Computed values

formula	symmetry	system	theory	remark	result	expt.
Rb5KSOTe	P4mm	-	SevenNet-l3i5 (machine-learned potential)	-	volume 46.2 Å³/atom	-
GaTa3	Pm-3n, cubic	-	SCAN	-	volume 16.8 Å³/atom	-
ZnCaO2	P3121, trigonal	-	BEEF-vdW	-	C13 63.55 GPa; C33 136.0 GPa; C44 26.68 GPa; Poisson's ratio (Voigt–Reuss–Hill average) 0.389; polycrystalline longitudinal sound velocity 5.719 km s⁻¹; polycrystalline shear wave velocity 2.440 km s⁻¹	-
GaBrI2	P-1, triclinic	pressure: 2 GPa	r²SCANh	-	calculated electronic band gap 2.69 eV	-
FeTi4	I4/m, tetragonal	pressure: 3 GPa	DFT-r2SCAN	-	volume 15.0 Å³/atom	-
Cu2CaSiTe4	I-42m, tetragonal	-	DFT-r2SCAN	-	wavenumber of the lowest-lying optical phonon at the Brillouin zone centre (negative if imaginary) 28.44 1/cm	-
Ga2Y3ScN6	P3m1, trigonal	keeping the ScIn3Ga2N6 lattice	DFT-r2SCAN	-	wavenumber of the lowest-lying optical phonon at the Brillouin zone centre (negative if imaginary) 26.96 1/cm	-
Nb3Ti	Fm-3m, cubic	keeping the TiW3 lattice	DFT-r2SCAN	-	calculated electronic band gap 0.00 eV	-
zinc-blende BeO	-	(001) plane strained biaxially by -3%	DD-r²SCANH	-	calculated smallest valence-to-conduction band gap at the same k-point 11.78 eV	unstrained BeO (P63mc): band gap = 10.6 eV
MgY3Ga2	P4/mmm	-	MS-B86bl	-	volume 24.4 Å³/atom	-
WZr2S6	C2/m, monoclinic	-	r²SCAN+rVV10	-	wavenumber of the lowest-lying optical phonon at the Brillouin zone centre (negative if imaginary) 67.87 1/cm	-
NiPtFe	I4mm, tetragonal	-	mBEEF	-	calculated electronic band gap 0.00 eV	-
NbRhIr2	P4/mmm	on the lattice of NbRhCo2	DFT-HSE06	-	DOS within ~0.2 eV of EF 0.241 states/eV per atom; mean Fermi velocity ⟨vF⟩ 9.114 10⁵ m/s	-
InPd3	Pm-3m, cubic	+2% [001] uniaxial strain	DFT (LDA)	-	DOS within ~0.2 eV of EF 0.804 states/eV per atom; mean Fermi velocity ⟨vF⟩ 3.596 10⁵ m/s; strain energy 1.278 meV per atom; uniaxial tensile stress (negative in compression) 1.453 GPa	-
rock-salt GaTe	Fm-3m	-	DFT-HSE06	without LO-TO splitting	highest-frequency Γ mode without LO–TO splitting 75 1/cm	GaTe (monoclinic, C2/m): highest zone-centre phonon = 283.8 cm⁻¹ (angle-resolved polarized Raman)
Mg3STe2	Imm2, orthorhombic	-	DFT-r2SCAN	-	ΔHf -1.23 eV atom⁻¹	-
Dy2AsO2	I4/mmm, tetragonal	-	mBEEF	doubtful: it includes the strain energy of another functional's geometry	ΔHf -2.74 eV atom⁻¹	-
ZrHfSe2Te2	P2/m, monoclinic	-	BEEF-vdW	-	wavenumber of the lowest-lying optical phonon at the Brillouin zone centre (negative if imaginary) -80.81 1/cm	-
SnSSe	P63mc, hexagonal	-	DFT (LDA)	-	volume 23.0 Å³/atom	-
FrKI2	R-3m	+3% biaxial strain in the (0001) plane, other dimensions held	DFT-HSE06	-	calculated electronic band gap 4.45 eV	-
InCoSi	P21/m, monoclinic	-	DFT-HSE06	-	DOS within ~0.2 eV of EF 0.396 states/eV per atom	-
Mn2CaAs2	P-3m1, trigonal	-	r²SCAN+SOC	not the ground state	net spin moment 1.96 μ_B/atom	-
Zn2In	C2/m, monoclinic	-	DFT (LDA)	-	DOS within ~0.2 eV of EF 0.277 states/eV per atom	-
In2CaSe4	Fd-3m, cubic	-	DFT-PBEsol	-	effective mass of electrons 0.14 m_0	-
ZnCd3Se2Te2	Amm2, orthorhombic	-	HISS	-	calculated smallest valence-to-conduction band gap at the same k-point 1.684 eV; orientationally averaged effective hole mass (harmonic average) 0.270 m_0	-
CaBa	Fd-3m, cubic	-	DFT-PBEsol	-	direction-averaged ωp 2.147 eV; directionally averaged resistivity–mean free path product 31.00 10⁻¹⁶ Ω m²	-
Ir2Ti	Cmmm, orthorhombic	-	OFR2	doubtful: it includes the strain energy of another functional's geometry	ΔHf -0.82 eV atom⁻¹	-
Sc3C2	C2/m	-	PET-MAD-S 1.6 (machine-learned potential)	doubtful: it relaxed to a cell whose proportions differ from the given one's by over 8%	volume 15.5 Å³/atom	-
MgNiSc	P-62m, hexagonal	-	optPBE-vdW	-	DOS within ~0.2 eV of EF 0.919 states/eV per atom	-
Zn2HgMgTe4	P3m1, trigonal	-	PET-OMat-S (machine-learned potential)	-	C44 13.77 GPa; Poisson's ratio (Voigt–Reuss–Hill average) 0.310; polycrystalline longitudinal sound velocity 3.258 km s⁻¹; polycrystalline shear wave velocity 1.710 km s⁻¹; ΘD (elastic) 178.3 K	-
Y2PtAg	Amm2	-	DFT-r2SCAN	-	DOS within ~0.2 eV of EF 0.604 states/eV per atom; mean Fermi velocity ⟨vF⟩ 4.485 10⁵ m/s; direction-averaged ωp 4.047 eV; directionally averaged resistivity–mean free path product 16.49 10⁻¹⁶ Ω m²	-
AlHgSBr	P3m1, trigonal	-	PET-MAD-S 1.6+D3(BJ) (machine-learned potential)	without LO-TO splitting	highest-frequency Γ mode without LO–TO splitting 522 1/cm	-